TiHfTe4 [P2/m, #10] | HSE06+D3(BJ) | bulk modulus K 40 GPa
AlGaP2 [R3m, #160], +1.5% biaxial strain in the (0001) plane | PBEsol | E_strained − E_unstrained 5.251 meV/atom | average of the two in-plane principal stresses (tension taken as positive) 2.728 GPa
ZnPtTi [P4mm, #99] | r2SCAN | phonon contribution to the basal-plane electrical resistivity at 300 K 35.47 μΩ-cm | c-axis electron-phonon resistivity at 300 K 52.03 μΩ-cm | electron-phonon mass enhancement parameter λ 0.604 | electron MFP at 300 K 3.609 nm
4H-germanium, -0.8% uniaxial strain along [11-20] | r2SCAN (remark: without LO-TO splitting) | top zone-centre optical mode 299 1/cm; vs measured: unstrained Ge (Fd-3m): highest zone-centre phonon = 301 cm⁻¹ (Raman spectroscopy)
WV2Si2 [P4/mbm, #127] | PBEsol | lowest zone-center optical phonon frequency (negative if imaginary) 97.06 1/cm | phonon contribution to the basal-plane electrical resistivity at 300 K 50.37 μΩ-cm | c-axis electron-phonon resistivity at 300 K 87.47 μΩ-cm | electron-phonon mass enhancement parameter λ 0.712 | electron MFP at 300 K 2.142 nm
Sn3Pb3SeS5 [Cm, #8], -0.75% biaxial strain in the (100) plane | LDA | atomic volume 24.7 Å3/atom
Cs2SF4Cl2 [I4/m, #87] | HSE06 | calculated electronic band gap 3.15 eV
NaAg2ScCl6 [R-3] | LDA | atomic volume 22.1 Å3/atom
Al2ScYN4 [R3m, #160], -2.4% biaxial strain in the (10-10) plane | r2SCAN-L | calculated electronic band gap 0.46 eV
NbAg3SeTe3 [R3m, #160] | PET-OMat-S (machine-learned potential) | bulk modulus K 42 GPa
NbTaCSe2 [P3m1, #156] | BEEF-vdW | heat of formation -0.80 eV atom⁻¹
tetragonal potassium azide | HSE06 | calculated min. direct gap 5.526 eV